Simulation summary

Compound  Symmetry  Case  Method  Remark  Result  experiment
Mg5ZnSSe5  R3  -  MVS  -  calculated minimum direct band gap 3.866 eV  -
Ga4BPAs4  Imm2  -  HSE06  -  calculated minimum direct band gap 1.020 eV  -
Ba4Sn2SO7  C2/m  -  HISS+SOC  -  calculated minimum direct band gap 4.004 eV  -
LaYTa2O8 (lanthanum yttrium tantalum oxide)  C2  -  LDA  -  calculated minimum direct band gap 4.119 eV  -
In5B2P5As2  Imm2  -  r²SCAN  doubtful: the gap is so narrow that the bands may be crossed or inverted  calculated minimum direct band gap 0.078 eV  -
orthorhombic CdP2  -  at p = 2 GPa  HSE06  -  calculated minimum direct band gap 2.514 eV; harmonic mean of the directional hole effective masses 0.546 m₀  CdP2 (P43212) at ambient pressure: band gap = 2.02 eV (single crystal, 293 K)
In7GaAs4P4  Pm  -  HSE06  -  calculated minimum direct band gap 0.829 eV  -
Pb2I3Br  P-3m1  -  HSE06  -  calculated minimum direct band gap 2.621 eV; harmonic mean of the directional hole effective masses 0.685 m₀  -